Calculated properties

* BaAlBO3F2 (P-62c, No. 190): DFT-r2SCAN calculated width of the largest electronic gap close to EF 7.235 eV, calculated occupied-unoccupied gap 7.235 eV; vs lab value: optical gap = 7.52 eV (UV absorption edge)
* Cs2FI (P4/mbm, No. 127), Te atom occupying an I lattice site, 1 in every 8 substituted: HSE06@PBE calculated width of the largest electronic gap close to EF 2.080 eV, calculated occupied-unoccupied gap 1.571 eV, total spin moment per cell 1 Bohr magnetons, largest atomic spin magnetic moment 0.316 Bohr magnetons
* calcite-type aluminum orthoborate, Sn atom occupying an Al lattice site, 1 in every 8 substituted: DFT-PBE calculated width of the largest electronic gap close to EF 2.809 eV, calculated occupied-unoccupied gap 0.288 eV
* calcium chloride (R-3m, No. 166): HSE03 calculated width of the largest electronic gap close to EF 6.484 eV, calculated occupied-unoccupied gap 6.484 eV; vs lab value: CaCl2 (Pnnm): band gap = 10.5 eV (single crystal, XPS and quantum yield)
* W4S5Se3 (P3m1), Cl substituting for S (site 4 of 5), 1 in 15: PBE+D3(BJ) calculated width of the largest electronic gap close to EF 0.351 eV, calculated occupied-unoccupied gap 0.000 eV
* ordered Mg0.125Zn0.875O (P3m1, No. 156), N atom occupying an O lattice site (site 8 of 8), 4.17% N doping: DFT-HSE06 (remark: doubtful: a missing or small moment may come from starting with too little spin, or none) calculated width of the largest electronic gap close to EF 2.161 eV, calculated occupied-unoccupied gap 0.000 eV, total spin moment per cell 0.000 Bohr magnetons, largest atomic spin magnetic moment 0.000 Bohr magnetons
* Cs2AgYBr6 (Fm-3m, No. 225): PBE0 calculated width of the largest electronic gap close to EF 5.410 eV, calculated occupied-unoccupied gap 5.410 eV
* LiPbOI (C2/m, No. 12), neutral interstitial I, 24 atoms/cell: optB88-vdW calculated width of the largest electronic gap close to EF 1.772 eV, calculated occupied-unoccupied gap 0.251 eV
* HfSn3O8 (Pmmm, No. 47): r2SCAN+rVV10 calculated width of the largest electronic gap close to EF 2.333 eV, calculated occupied-unoccupied gap 2.333 eV
* tetragonal zirconia: DFT-PBEsol calculated width of the largest electronic gap close to EF 3.902 eV, calculated occupied-unoccupied gap 3.902 eV; vs lab value: band gap = 5.8 eV (tetragonal)
* MgCr2O4 (I41/amd), neutral O vacancy, 28-atom cell: DFT-PBEsol calculated width of the largest electronic gap close to EF 0.836 eV, calculated occupied-unoccupied gap 0.836 eV; vs lab value: MgCr2O4 (Fd-3m): band gap = 3.1 eV (nanostructure)
* 4H-SiC (P63mc), B substituting for C (site 1 of 2), 1 in 16: DFT (LDA) calculated width of the largest electronic gap close to EF 1.556 eV, calculated occupied-unoccupied gap 0.000 eV; vs lab value: undoped SiC (4H polytype, P63mc): band gap = 3.26 eV
* zinc-blende GaN (F-43m), O substituting for N, 1 in 16: PBE+D3(BJ) calculated width of the largest electronic gap close to EF 1.276 eV, calculated occupied-unoccupied gap 0.000 eV; vs lab value: undoped GaN (zincblende, F-43m): band gap = 3.28 eV
* ordered Hf0.5Zr0.5O2 (P-4m2, No. 115), neutral interstitial Zr, 24 atoms/cell: DFT-HSE06 calculated width of the largest electronic gap close to EF 2.702 eV, calculated occupied-unoccupied gap 1.755 eV
* ordered Sc0.8Al0.2N (C2/m, No. 12): DFT-HSE06 calculated width of the largest electronic gap close to EF 1.262 eV, calculated occupied-unoccupied gap 1.262 eV
* ordered Ge0.1Si0.9 (I-4, No. 82), C atom occupying a Ge lattice site, 1 in every 4 substituted: HSE06@PBE (remark: doubtful: the k-points may have missed a band edge, or a crossing of bands) calculated width of the largest electronic gap close to EF 1.162 eV, calculated occupied-unoccupied gap 1.162 eV